## orthorhombic plutonium monosilicide (PuSi) (Pnma)
HSE06 results
magnetization M: 2.94 Bohr magnetons per atom
experiment: saturation moment per atom 0.165 μB (saturation magnetisation)

## tetragonal Fe-Co-Pt-Ni compound Fe3CoPtNi (P4mm), (1 1 0) surface, film 5.6 angstroms in thickness
GGA-PBEsol results
magnetization M: 1.92 Bohr magnetons per atom

## CaMnRhP2 (I-4m2), (100) surface, 7.9 Å film
HSE06 results
magnetization M: 0.84 Bohr magnetons per atom

## tetragonal YMnGe (yttrium manganese germanide) (P4/nmm), (1 0 0) surface, film 11.8 angstroms in thickness
r²SCAN results
magnetization M: 1.10 Bohr magnetons per atom

## triclinic La4CoNi3O10 (lanthanum cobalt nickel oxide) (P-1)
HSE06 results
magnetization M: 0.28 Bohr magnetons per atom

## EuCd2Sb2 (P-3m1), (0001) surface, 14.9 Å film
HSE06 results
magnetization M: 1.40 Bohr magnetons per atom

## orthorhombic Cr-Co-Ir compound Cr9Co2Ir (Immm)
GGA-PBEsol results
magnetization M: 0.29 Bohr magnetons per atom

## MnRuBi4 (P2/m)
vdW-DF-cx results
magnetization M: 0.48 Bohr magnetons per atom

## chromium monogermanide (CrGe), (10-10) thin film, approx. thickness 12 Å, Sn instead of the outermost Ge
GGA-PBEsol results
magnetization M: 0.03 Bohr magnetons per atom

## Zr5Sc3Fe2Co6 (C2)
GGA-PBEsol results
remark: doubtful: it relaxed to a cell whose proportions differ from the given one's by over 8%
magnetization M: 0.20 Bohr magnetons per atom

## cubic Fe-Ir compound Fe3Ir (Fm-3m)
GGA-PBEsol results
magnetization M: 2.23 Bohr magnetons per atom

## orthorhombic Mn-Fe-Co compound MnFe3Co2 (Cmmm), (0 1 0) surface, film 6.0 angstroms in thickness
GGA-PBEsol results
magnetization M: 2.02 Bohr magnetons per atom

## hexagonal cobalt (Co) (P6/mmm), (0001) surface, film 6.4 angstroms in thickness
optPBE-vdW results
magnetization M: 1.71 Bohr magnetons per atom

## trigonal HfZrVS6 (hafnium zirconium vanadium sulfide) (P312), two-dimensional structure, 1 monolayer
HSE06+D3(BJ) results
magnetization M: 0.11 Bohr magnetons per atom

## KFeMo2O8 (P-3m1)
r²SCAN+rVV10 results
magnetization M: 0.42 Bohr magnetons per atom

## Ta5Fe (C2/m)
HSE06 results
magnetization M: 0.15 Bohr magnetons per atom